{"formula": "Sc₂SeTe₂", "sg": "Cc, No. 9", "xc": "PET-OMAD-S (machine-learned potential)", "heat of formation [eV per atom]": -1.33}
{"formula": "CdMgO₄Zn₂", "sg": "I4̄m2, No. 119", "case": "+2% biaxial strain in the (001) plane", "xc": "M06-2X", "theoretical minimum direct band gap [eV]": 7.150}
{"formula": "BeH₂", "sg": "I4̄2d, No. 122", "case": "-3.6% uniaxial strain along [100], other dimensions held", "xc": "G0W0+BSE", "exciton binding energy (lowest direct state) [eV]": 0.844, "energy of the first bright exciton [eV]": 7.931, "index of refraction at 589 nm (excitons included)": 1.815, "experimental value": "unstrained BeH2 (phase not stated): refractive index 1.648 (at 589 nm)"}
{"formula": "Cd2BeSeTe2", "sg": "Imm2", "xc": "DFT-HSE06", "theoretical minimum direct band gap [eV]": 1.729}
{"formula": "NbV2Ga3", "sg": "C2/m", "xc": "DFT-PBEsol", "heat of formation [eV per atom]": -0.24}
{"formula": "stannite CuInS₄Zn₂", "sg": "I4̄2m, No. 121", "case": "+0.8% uniaxial strain along [110]", "xc": "DFT-r2SCAN", "remark": "without LO-TO splitting", "highest Γ-point phonon frequency [cm⁻¹]": 335}
{"formula": "TiRe", "sg": "Pm-3m", "xc": "DFT-PBEsol", "theoretical energy gap [eV]": 0.00}
{"formula": "cubic perovskite KO₃Ta", "case": "+2.4% shear strain between [001] and [110]", "xc": "rev-vdW-DF2", "theoretical minimum direct band gap [eV]": 2.661, "experimental value": "unstrained KO3Ta (Pm-3m): smallest direct gap 4.35 eV (single crystal, spectroscopic ellipsometry)"}
{"formula": "AlCuO₆Sn₂", "sg": "R3, No. 146", "case": "at 4 GPa", "xc": "DFT-r2SCAN", "N(E) within ~0.2 eV of EF [states/eV per atom]": 0.627}
{"formula": "HfZr4Ag", "sg": "P4/mmm", "xc": "PET-OMAD-S (machine-learned potential)", "bulk modulus [GPa]": 94}
{"formula": "ordered AlSb₀.₅As₀.₅", "sg": "P4/mmm, No. 123", "case": "+2.4% uniaxial strain along [110]", "xc": "DFT-PBEsol", "average volume per atom [Å3/atom]": 21.0}
{"formula": "MoNbSeTe₃", "sg": "P3m1, No. 156", "case": "-3% biaxial strain in the (0001) plane", "xc": "DFT (LDA)", "N(E) within ~0.2 eV of EF [states/eV per atom]": 0.605, "maximum site-projected spin moment [μ_B]": 0.000}
{"formula": "CGeSi₂", "sg": "R3m, No. 160", "xc": "DFT-PBEsol", "N(E) within ~0.2 eV of EF [states/eV per atom]": 0.193}
{"formula": "Ge₂La₂NbTi", "sg": "P4̄m2, No. 115", "case": "-1% biaxial strain in the (001) plane", "xc": "HISS", "remark": "without LO-TO splitting", "highest Γ-point phonon frequency [cm⁻¹]": 286}
{"formula": "As₄BeGe₂Zn", "sg": "I4̄, No. 82", "case": "+1% uniaxial strain along [110], other dimensions held", "xc": "WC", "theoretical energy gap [eV]": 0.46}
{"formula": "N₂SZr₂", "sg": "I4/mmm, No. 139", "xc": "PET-MAD-S 1.6 (machine-learned potential)", "average volume per atom [Å3/atom]": 20.7, "experimental value": "N2SZr2 (P-3m1): volume 14.43 Å³/atom (diffraction)"}
{"formula": "La₂O₂Te", "sg": "P3̄m1, No. 164", "xc": "DFT-r2SCAN", "remark": "without LO-TO splitting", "highest Γ-point phonon frequency [cm⁻¹]": 387}
{"formula": "BaIn₂O₆Sn", "sg": "R3, No. 146", "xc": "v2-sregTM", "directionally averaged hole effective mass (harmonic mean) [m0]": 2.445}
{"formula": "RhCd2Zn3", "sg": "P4/mmm", "xc": "r2SCAN+SOC", "N(E) within ~0.4 eV of EF [states/eV per atom]": 0.309}
{"formula": "AgCaIn₅", "sg": "P4/mmm, No. 123", "xc": "optPBE-vdW", "N(E) within ~0.2 eV of EF [states/eV per atom]": 0.448}
{"formula": "TiNbV4", "sg": "F-43m", "case": "on the lattice of TiNbCr4", "xc": "DFT-PBEsol", "lowest Γ-point phonon frequency excluding acoustic modes (imaginary reported as negative) [cm⁻¹]": 174.1}
{"formula": "AlCo₄GeIn₂", "sg": "Pmmm, No. 47", "case": "+1.5% biaxial strain in the (001) plane", "xc": "DFT-r2SCAN", "total magnetic moment per atom [μ_B/atom]": 0.36}
{"formula": "CuNi₄Zr", "sg": "F4̄3m, No. 216", "xc": "DFT-PBEsol", "average volume per atom [Å3/atom]": 12.2}
{"formula": "Ni₃Sn", "sg": "P6₃/mmc, No. 194", "xc": "DFT-PBEsol", "N(E) within ~0.4 eV of EF [states/eV per atom]": 0.815}